First-principles data

r2SCAN predicts that Sc2GeTe4(100) surface (space group C2/m, no. 12) has a VBM depth below vacuum of 4.99 eV.
r2SCAN+rVV10 gives Tl9SmTe6(001) surface (space group I4/m, no. 87) a surface energy σ of 0.28 J/m^2.
HSE06 predicts that cubic antiperovskite Ca3BiN has a calculated smallest direct band-gap energy Eg,dir of 1.03 eV.
r2SCAN predicts that TiCu2P (space group I41/amd) has a mass density of 6.73 g/cm³, an energy relative to the most stable decomposition products of 27 meV atom⁻¹, an E_coh per atom of 4.60 eV per atom and a N(EF) of 0.50 per eV per atom.
In the lab, BaSnO3 (Pm-3m) shows a volume of 13.87 Å³/atom (diffraction). r2SCAN, at 300 K with vibrations gives cubic barium metastannate (space group Pm-3m, no. 221) a V(300 K) from r2SCAN with phonon contributions of 14.27 Å³/atom.
r2SCAN+rVV10 predicts that PrHgSn2 (space group P4/mmm) has a bulk modulus B0 of 66 GPa.
r2SCAN+rVV10 predicts that the (100) surface of ThNiSn (space group F-43m) (no spin) has an electron work function of 3.68 eV.
r2SCAN gives Mn3Nb(PO4)6 (space group R3, no. 146) an E_f of -2.23 eV per atom.
r2SCAN predicts that GdCu2Zn (space group P63/mmc, no. 194) has a cell volume per atom of 17.4 Å³/atom.
r2SCAN+rVV10 gives Ga4Bi3As (space group P-43m, no. 215) a modulus of rigidity (G) of 27 GPa and a modulus of elasticity in tension of 69 GPa.
B3LYP gives Cu8Sn3TaS12 (space group P1, no. 1) a calculated bandgap energy of 0.40 eV.
r2SCAN gives Sc5GeTe4(001) surface (space group I4/m, no. 87) (remark: on (001), next to Ge and Sc) a dissociative adsorption barrier of gas-phase H2 (r2SCAN) of 0.573 eV, a dissociation barrier of adsorbed H2 (r2SCAN) of 0.79 eV, a TS energy for H2 bond scission calculated with the r2SCAN meta-GGA of 0.57 eV and a r2SCAN dissociative adsorption energy of H2 (adjacent fragments) of 0.32 eV.
r2SCAN+rVV10 gives chalcopyrite zinc tin diphosphide(211) surface a surface energy σ of 0.99 J/m^2.
r2SCAN+rVV10 gives Sb5Se(121) surface (space group Imm2, no. 44) a surface energy σ of 0.37 J/m^2.
r2SCAN gives AgMoO2(PO4) (space group P21/c, no. 14) a mass density of 4.81 g/cm³, an energy relative to the most stable decomposition products of -35 meV atom⁻¹ and an E_coh per atom of 5.13 eV per atom.
As measured, Li2SnTeO6 (Pnn2) has a band gap of 4.0 eV. G0W0@r2SCAN predicts that Li2SnTeO6 (space group Pnn2) has a calculated G₀W₀ quasiparticle band gap of 5.04 eV.
DD-r2SCANH with spin-orbit coupling gives RuSi2 (space group Cmce, no. 64) a calculated bandgap energy of 1.03 eV.
r2SCAN+rVV10 predicts that the (21-31) surface of Rb3CuSe2 (space group R-3c) (remark: may be polar) has a surface energy σ of 0.36 J/m^2.
r2SCAN+rVV10 predicts that Sb2Se2S (space group Pnma, no. 62) has a mass density of 5.30 g/cm³, an energy relative to the most stable decomposition products of 0 meV atom⁻¹ and an E_coh per atom of 3.11 eV per atom.
the study of a defect (r2SCAN, against HSE06's band edges) gives a sulfur interstitial (S_i) in InTa7O19 (space group P-6c2, no. 188) a formation energy of the defect with the Fermi level at mid-gap, under growth conditions that favour it of -1.54 eV and an energy to form the interstitial from its elemental reservoir at a mid-gap Fermi level of -1.54 eV.
r2SCAN+U+rVV10 predicts that MgMnO3(0001) surface (space group R-3, no. 148) has a CBM depth below vacuum (semi-local functional) of 3.30 eV and a semi-local DFT ionization potential (IP) of 5.92 eV.
r2SCAN gives monoclinic potassium hexafluoroyttrate a cell volume per atom of 18.5 Å³/atom.
r2SCAN predicts that the (0001) surface of ilmenite CdTiO3 (space group R-3) has a r²SCAN adsorption energy E_ads of molecularly adsorbed H2 of -0.09 eV.
SCAN predicts that LiTaO2 (space group P63/mmc, no. 194) has an E_f of -2.58 eV per atom.